Computed values

Experimentally, Cu3Ba2YO7 (Pmmm) has a = 3.813, b = 3.88, c = 11.633 Å (diffraction, on the paper's own axes). Experimentally, unstrained Cu3Ba2YO7 (Pmmm) has a density of 6.38 g/cm³ (theoretical (fully dense) density). Calculations on Y-123 (Cu3Ba2YO7) ([100] axis strained uniaxially by +3%) with r²SCAN yield an a of 3.927 Å, a cell length b of 3.832 Å, a c-axis length of 11.55 Å, a crystal density of 6.367 g cm⁻³, an average nearest-neighbour interatomic distance of 2.087 Å and a minimum distance from Y to its nearest neighbors of 2.395 Å.
With PBE+D3(BJ), we obtain for AlPd3Zr2Cl2 in No. 119 (P = 2 GPa) an a of 3.466 Å, a c-axis length of 25.63 Å, a crystal density of 6.467 g cm⁻³, an average nearest-neighbour interatomic distance of 2.573 Å, a minimum distance from Pd to its nearest neighbors of 2.451 Å and a longest Pd–X distance (X = first-shell neighbor) of 2.734 Å.
With GGA-PBE, we obtain for GeSb2SeTe3 in No. 44 an a of 5.970 Å, a cell length b of 6.117 Å, a c-axis length of 12.49 Å, a crystal density of 5.663 g cm⁻³ and an average nearest-neighbour interatomic distance of 2.798 Å.
When Be4TeO7 (F-43m) is measured, a = 7.577 Å (cubic, neutron powder diffraction) and the density is 4.2 g/cm³ (cubic, powder, measured density). Calculations on Be4TeO7 in No. 216 with GGA-PBE yield an a of 7.659 Å, a crystal density of 4.075 g cm⁻³ and an average nearest-neighbour interatomic distance of 1.666 Å.
With PBE+D3(BJ), we obtain for ordered In0.25Ga0.5Al0.25Se in No. 156 an a of 3.822 Å, a c-axis length of 32.47 Å, a crystal density of 4.828 g cm⁻³ and an average nearest-neighbour interatomic distance of 2.516 Å.
With GGA-PBEsol, we obtain for NiPdPt2Si4 in No. 6 (ε_biax = +1.5% in the (001) plane) an a of 5.531 Å, a cell length b of 3.563 Å, a c-axis length of 5.813 Å, a crystal density of 9.676 g cm⁻³, an average nearest-neighbour interatomic distance of 2.378 Å and a minimum distance from Pd to its nearest neighbors of 2.418 Å.
With LDA, we obtain for Sn2HfSr3O9 in No. 65 (P = 2 GPa) an a of 5.683 Å, a cell length b of 17.05 Å, a c-axis length of 4.037 Å, a crystal density of 6.984 g cm⁻³, an average nearest-neighbour interatomic distance of 2.171 Å and an average nearest-neighbor distance at the 6-coordinate Sn site of 2.010 Å.
With GGA-PBE, we obtain for Ti2ZrPb3O9 in No. 99 ([001] axis strained uniaxially by +2.4%) an a of 3.897 Å, a c-axis length of 14.47 Å, a crystal density of 7.195 g cm⁻³, an average nearest-neighbour interatomic distance of 2.032 Å, a minimum distance from Pb to its nearest neighbors of 2.490 Å and a longest Pb–X distance (X = first-shell neighbor) of 2.508 Å.
In experiments on ZrCoBi (F-43m), a = 6.174 Å (polycrystal, X-ray diffraction). Calculations on ZrCoBi in F-43m with r²SCAN yield an a of 6.185 Å, a crystal density of 10.08 g cm⁻³, an average nearest-neighbour interatomic distance of 2.678 Å, a minimum distance from Bi to its nearest neighbors of 2.678 Å and a longest Bi–X distance (X = first-shell neighbor) of 2.678 Å.
With GGA-PBE, we obtain for Cu2MgO4 in No. 88 an a of 5.448 Å, a c-axis length of 9.434 Å, a crystal density of 5.109 g cm⁻³, an average nearest-neighbour interatomic distance of 1.899 Å and a shortest interatomic distance involving Cu of 1.849 Å.
Experimentally, MnBr2 (CdI2 type, P-3m1) at ambient pressure has a density of 4.385 g/cm³ (298 K, pycnometry in toluene). With rev-vdW-DF2, we obtain for MnBr2 in C2/m (at 0.5 GPa) an a of 6.594 Å, a cell length b of 3.806 Å, a c-axis length of 6.124 Å, a crystal density of 4.641 g cm⁻³, an average nearest-neighbour interatomic distance of 2.666 Å and a minimum distance from Br to its nearest neighbors of 2.666 Å.
Calculations on ordered Ba0.5Sr0.5VS3 in No. 187 with GGA-PBE yield an a of 6.651 Å, a c-axis length of 5.690 Å, a crystal density of 3.955 g cm⁻³ and an average nearest-neighbour interatomic distance of 2.565 Å.
With LDA, we obtain for K3Cl2I in No. 187 (P = 8 GPa) an a of 3.931 Å, a c-axis length of 11.36 Å, a crystal density of 3.443 g cm⁻³, an average nearest-neighbour interatomic distance of 2.908 Å, a minimum distance from I to its nearest neighbors of 3.140 Å and a longest I–X distance (X = first-shell neighbor) of 3.140 Å.
Experimentally, Ti (phase not stated) at ambient pressure has a density of 4.51 g/cm³ (one of several solid forms). Experimentally, Ti (ω, P6/mmm) at ambient pressure has a = 4.63, c = 2.81 Å. With GGA-PBE, we obtain for omega-phase Ti (P = 3 GPa) an a of 4.532 Å, a c-axis length of 2.804 Å, a crystal density of 4.780 g cm⁻³, an average nearest-neighbour interatomic distance of 2.679 Å, a minimum distance from Ti to its nearest neighbors of 2.617 Å and a longest Ti–X distance (X = first-shell neighbor) of 2.969 Å.
When unstrained GaCuSe2 (chalcopyrite, I-42d) is measured, a = 5.614, c = 11.03 Å (298 K) and the density is 5.56 g/cm³. Calculations on chalcopyrite GaCuSe2 in No. 122 ([110] axis strained uniaxially by -0.5%) with GGA-PBEsol yield an a of 5.556 Å, a c-axis length of 11.11 Å, a crystal density of 5.642 g cm⁻³, an average nearest-neighbour interatomic distance of 2.391 Å, a minimum distance from Ga to its nearest neighbors of 2.431 Å and a longest Ga–X distance (X = first-shell neighbor) of 2.434 Å.
With rev-vdW-DF2, we obtain for TaNbTe4 in P-6m2 (at 4 GPa) an a of 3.581 Å, a c-axis length of 13.39 Å, a crystal density of 8.759 g cm⁻³, an average nearest-neighbour interatomic distance of 2.778 Å and an average nearest-neighbor distance at the 6-coordinate Ta site of 2.778 Å.